Measurements on PbO (Pbcm) find a band gap of 2.5 eV (orthorhombic beta).
Q: What does HSE06+D3 give for massicot (lead(II) oxide)?
A: The theoretical band gap is 2.94 eV.